Calculations on potassium bromate in R3m, No. 160 with DFT-r2SCAN yield a high-frequency dielectric constant of 2.76, a lowest zone-center optical phonon frequency of 98 1/cm, a highest Γ-point phonon frequency including LO–TO splitting of 840 1/cm and an average frequency of the IR-active modes of 120 1/cm.

Calculations on hafnium carbodiimide in Pbcn, No. 60 with DFT-r2SCAN yield a high-frequency dielectric constant of 4.11, a lowest zone-center optical phonon frequency of 60 1/cm and a highest Γ-point phonon frequency including LO–TO splitting of 2312 1/cm.

Calculations on rhombohedral sodium hexafluoroarsenate in R-3, No. 148 with DFT-r2SCAN yield a high-frequency dielectric constant of 1.85, a lowest zone-center optical phonon frequency of 84 1/cm and a highest Γ-point phonon frequency including LO–TO splitting of 745 1/cm.

With DFT-r2SCAN, we obtain for sodium orthoniobate in R3m, No. 160 a high-frequency dielectric constant of 3.02, a minimum optical vibrational frequency of 53 1/cm, a highest Γ-point phonon frequency including LO–TO splitting of 816 1/cm and a polar coupling factor 1/ε(∞) − 1/ε(0) of 0.270.

Calculations on BrCd2Cl4Li in R3m, No. 160 with HSE06+D3 yield a high-frequency dielectric constant of 3.18, a lowest zone-center optical phonon frequency of 20 1/cm, a highest Γ-point phonon frequency including LO–TO splitting of 474 1/cm and a minimum principal static dielectric constant ε_s,min of 7.45.

With DFT-r2SCAN, we obtain for tricalcium tungstate in P2_1/c, No. 14 a high-frequency dielectric constant of 4.04, a lowest zone-center optical phonon frequency of 77 1/cm, a highest Γ-point phonon frequency including LO–TO splitting of 812 1/cm and an average frequency of the IR-active modes of 141 1/cm.

Calculations on CsO4STl in P-3m1, No. 164 with DFT-r2SCAN yield a high-frequency dielectric constant of 3.03.

Calculations on rock-salt PbSe in Fm-3m with DFT-r2SCAN yield a high-frequency dielectric constant of 17.59. Measurements on it find an electronic permittivity of 23 (1e+17 carriers per cm³, 298 K, bulk n-type, oscillator fit, far-infrared reflectivity).

With DFT-r2SCAN, we obtain for As6Re3Sn in R-3m, No. 166 a high-frequency dielectric constant of 23.78.

With DFT-r2SCAN, we obtain for Mg(ClO2)2 in P21/c a high-frequency dielectric constant of 2.78.

With DFT-r2SCAN, we obtain for Li6S11Zr4 in C2/m, No. 12 a high-frequency dielectric constant of 6.91, a lowest zone-center optical phonon frequency of 39 1/cm, a highest Γ-point phonon frequency including LO–TO splitting of 426 1/cm and an average frequency of the IR-active modes of 136 1/cm.

With DFT-r2SCAN, we obtain for KLaS2 in R-3m a high-frequency dielectric constant of 4.35, a lowest zone-center optical phonon frequency of 95 1/cm, a highest Γ-point phonon frequency including LO–TO splitting of 290 1/cm, a frequency of the softest polar mode of 150 1/cm and a static birefringence of 1.04.

With DFT-HSE06, we obtain for calcite lutetium borate a high-frequency dielectric constant of 3.10, a lowest zone-center optical phonon frequency of 109 1/cm and a highest Γ-point phonon frequency including LO–TO splitting of 1399 1/cm.

Calculations on clinopyroxene zinc metasilicate with DFT-r2SCAN yield a high-frequency dielectric constant of 3.08.

With DFT-r2SCAN, we obtain for AcAlO4Sr in C2/m, No. 12 a high-frequency dielectric constant of 3.86, a lowest zone-center optical phonon frequency of 93 1/cm, a highest Γ-point phonon frequency including LO–TO splitting of 676 1/cm and an average frequency of the IR-active modes of 224 1/cm.

Calculations on lanthanum tantalate in Cmc2_1, No. 36 with DFT-r2SCAN yield a high-frequency dielectric constant of 4.69, a lowest zone-center optical phonon frequency of 54 1/cm, a highest Γ-point phonon frequency including LO–TO splitting of 851 1/cm and an average frequency of the IR-active modes of 120 1/cm. When LaTaO4 (monoclinic P21/c) is measured, the electronic permittivity is 4.63 (ceramic, 300 K, infrared reflectivity fit).

With DFT-r2SCAN, we obtain for Nb3O7Cl in Pnma a high-frequency dielectric constant of 5.08, a minimum optical vibrational frequency of 47 1/cm, a highest Γ-point phonon frequency including LO–TO splitting of 1003 1/cm and a Reststrahlen band width (Re ε < 0) within 770–1250 cm⁻¹ of 50 1/cm.

Calculations on BrILi2 in R-3m, No. 166 with DFT-r2SCAN yield a high-frequency dielectric constant of 3.57.

With DFT-r2SCAN, we obtain for CaF6Hf in Fm-3m, No. 225 a high-frequency dielectric constant of 1.88, a minimum optical vibrational frequency of 17 1/cm, a highest Γ-point phonon frequency including LO–TO splitting of 641 1/cm, a largest principal refractive index of 1.37 and a largest principal Born effective charge of Hf of 4.43 e.

With DFT-r2SCAN, we obtain for Na2CO3 in C2/m a high-frequency dielectric constant of 2.27, a minimum optical vibrational frequency of -56 1/cm and a highest Γ-point phonon frequency including LO–TO splitting of 1569 1/cm.

With DFT-r2SCAN, we obtain for N2Nd2S2Ti in Fmm2, No. 42 a high-frequency dielectric constant of 9.43, a minimum optical vibrational frequency of 96 1/cm, a highest Γ-point phonon frequency including LO–TO splitting of 638 1/cm, a largest principal refractive index of 3.19 and a largest principal Born effective charge of Ti of 8.53 e.

Calculations on Ba2HgO3 in R-3m with DFT-r2SCAN yield a high-frequency dielectric constant of 3.72.

Calculations on CrHP2 in R-3m, No. 166 with DFT-r2SCAN yield a high-frequency dielectric constant of 18.55.

Calculations on Ba2LaSbO6 in R-3 with DFT-PBEsol yield a high-frequency dielectric constant of 4.41, a lowest zone-center optical phonon frequency of 37 1/cm, a highest Γ-point phonon frequency including LO–TO splitting of 699 1/cm and an average frequency of the IR-active modes of 123 1/cm.